Calculated properties

Crystal & Space group & System & experiment & Method & Remark & Result \\
\hline
β-silicon carbide & - & - & smallest direct gap = 5.8 eV (3C, X5v-X1c critical point transition, assigned with band calculation, reflectivity) & B3LYP & - & computed direct gap E$_{g}$,dir 6.404 eV \\
Ho$_{3}$Ni$_{11}$C$_{4}$ & P6/mmm, no. 191 & - & - & GGA-PBE & - & atomic volume 11.6 Å³ per atom \\
B2 MnZn & Pm-3m & +0.8% biaxial strain in the (001) plane & - & PW91 & - & magnetization M 0.00 μ_B/atom \\
CuSnO$_{2}$ & - & sheet, +1.6% uniaxial strain in its plane, at right angles to a shortest lattice vector, other dimensions held & - & optB86b-vdW & - & computed bandgap energy 0.00 eV \\
Si2CGe & I-42d & -1.5% biaxial strain in the (100) plane & - & PBE0@PBE & doubtful: the step to a band edge, which was taken from another method's bands, may not hold here & computed direct gap E$_{g}$,dir 1.546 eV \\
NaCl-type sodium bromide & - & - & band gap = 7.1 eV & GW (G0W0 from PBE) & - & computed bandgap energy 6.75 eV \\
YSc$_{2}$AlN$_{4}$ & I$\bar{4}$m2, no. 119 & +1.5% biaxial strain in the (001) plane & - & revPBE & - & hole conductivity effective mass (directional harmonic mean) 0.390 m_0 \\
tetragonal LiKH₂S₂ & P-4m2 & at 4 GPa & - & PBE0 & - & computed bandgap energy 4.93 eV \\